Simulation summary

At the r²SCAN level, AlPt2Ta (P4/mmm) shows a density of states within about 0.2 eV of the Fermi level of 0.602 states/eV per atom, a mean Fermi velocity of 4.927 10⁵ m/s, a shear modulus (Hill average) of 62.23 GPa, a Young's modulus (Hill average) of 171.4 GPa, an elastic constant C11 of 264.0 GPa and an elastic constant C12 of 206.9 GPa.

At the r²SCAN level, rock-salt lanthanum monotelluride (Fm-3m) shows a density of states within about 0.2 eV of the Fermi level of 0.694 states/eV per atom, a mean Fermi velocity of 6.481 10⁵ m/s, a shear modulus (Hill average) of 23.13 GPa, a Young's modulus (Hill average) of 61.26 GPa, an elastic constant C11 of 144.9 GPa and an elastic constant C12 of 14.71 GPa.

At the WC level, TiSiCN (P4/mmm) shows a density of states within about 0.2 eV of the Fermi level of 0.330 states/eV per atom and a mean Fermi velocity of 6.802 10⁵ m/s.

At the WC level, FeTi (Pm-3m) (at the lattice parameters of TiRu) (remark: doubtful) shows a density of states within about 0.2 eV of the Fermi level of 0.324 states/eV per atom.

At the LDA level, 3C-metallic silver shows a density of states within about 0.2 eV of the Fermi level of 0.255 states/eV per atom, a mean Fermi velocity of 14.39 10⁵ m/s, a shear modulus (Hill average) of 38.73 GPa, a Young's modulus (Hill average) of 106.3 GPa, an elastic constant C11 of 166.3 GPa and an elastic constant C12 of 125.1 GPa. In the lab, it shows a shear modulus of 27 GPa, a Young's modulus of 75 GPa (annealed), a C11 of 124 GPa (single crystal, 300 K) and a C12 of 93.67 GPa (300 K, adiabatic).

At the GGA-PBEsol level, Cr3Si-type OsNb3 shows a density of states within about 0.2 eV of the Fermi level of 0.658 states/eV per atom.

According to MS2, L10 ZnPt has a density of states within about 0.2 eV of the Fermi level of 0.218 states/eV per atom and a mean Fermi velocity of 11.32 10⁵ m/s.

At the r²SCAN level, ZrSb (Fm-3m) shows a density of states within about 0.2 eV of the Fermi level of 0.642 states/eV per atom and a mean Fermi velocity of 6.097 10⁵ m/s.